First-principles data

| Compound | Symmetry | System | observed | Theory | Volume [Å³/atom] |
|---|---|---|---|---|---|
| PtPd3Co4 | I4/mmm, tetragonal | - | - | EAM (force field) | 13 |
| In2AsN | P4/mmm | at 6 GPa | - | hybrid DFT (HSE06) | 17 |
| InB3As4 | R3m, rhombohedral | external pressure of 10 GPa | - | DFT-PBEsol | 15 |
| B2 cobalt aluminide | - | - | - | PET-OMat-S (machine-learned potential) | 12 |
| Sr4SnSe5 | R-3m | - | - | PET-MAD-S 1.6 (machine-learned potential) | 30 |
| nickel monoxide | R-3m, rhombohedral | -1% strain applied along the [1-100] axis | unstrained NiO (Fm-3m): volume = 9.12 Å³/atom (diffraction) | hybrid DFT (HSE06) | 9 |
| rubidium lithium sulfate | F-43m, cubic | - | RbLiSO4 (P21/c): volume = 15.01 Å³/atom (diffraction) | hybrid DFT (HSE06) | 16 |
| Zr2TiRh | P4/mmm | - | - | DFT (r2SCAN) | 19 |
| Al3BN2P2 | Pm, monoclinic | - | - | PET-OMat-S (machine-learned potential) | 13 |
| CaRb2Cl2I2 | I4/mmm, tetragonal | - | - | hybrid DFT (HSE06) | 39 |
| ScAlN2 | I41/amd | at 8 GPa | - | PET-OMat-S (machine-learned potential) | 10 |
| cadmium tin phosphide chalcopyrite | - | - | - | DFT (LDA) | 25 |
| Ni3In2Ge | P6/mmm | - | - | hybrid DFT (HSE06) | 16 |
| W2ZrTa3 | P4/mmm, tetragonal | +2% strain applied along the [001] axis | - | DFT (r2SCAN) | 18 |
| Pb5SnC2 | I-4, tetragonal | - | - | HSE12s | 27 |
| cubic CaSiO3 perovskite | Pm-3m | +3% biaxial strain in the (110) plane | unstrained CaSiO3 (P-1): volume = 13.26 Å³/atom (diffraction) | optPBE-vdW | 10 |
| In2Pd2MgBa | P-3m1, trigonal | - | - | AM05 | 24 |
| CuPt2 | I4/mmm, tetragonal | - | - | BEEF-vdW | 15 |
| GaCuBa | P4/nmm, tetragonal | - | - | MACE-MPA-0 (machine-learned potential) | 28 |
| Cr2Ir | Cmcm | - | - | BEEF-vdW | 13 |
| W3Al2V | P4/mmm, tetragonal | - | - | rev-vdW-DF2 | 15 |
| M-yttrium tantalate | - | - | YTaO4 (P2/c): volume = 12.22 Å³/atom (diffraction) | hybrid DFT (HSE06) | 12 |
| wurtzite SiGe | P63mc | -2.4% biaxial strain in the (0001) plane | - | DFT-PBEsol | 20 |
| NbPS | Immm, orthorhombic | - | volume = 16.08 Å³/atom (diffraction) | PET-MAD-S 1.6 (machine-learned potential) | 16 |
| NbPtS2Se2 | P-3m1 | - | - | HSE06+D3(BJ) | 19 |
| Ga2Tl2S3Se | R3m, rhombohedral | - | - | r²SCAN+D3(BJ) | 25 |
| Al2PtPd | P4/mmm | - | - | DFT (r2SCAN) | 14 |
| SnAl2ZnN4 | I-4, tetragonal | - | - | DFT (r2SCAN) | 12 |
| RuCrZrMo | P4mm, tetragonal | - | - | hybrid DFT (HSE06) | 15 |
| HfScRh2Cu2Si4 | C222 | - | - | DFT (r2SCAN) | 15 |
| Zn3YP3 | P6_3/mmc, hexagonal | - | - | SevenNet-0 (machine-learned potential) | 20 |
| KRbBr2 | R-3m, rhombohedral | - | - | DFT-PBEsol | 38 |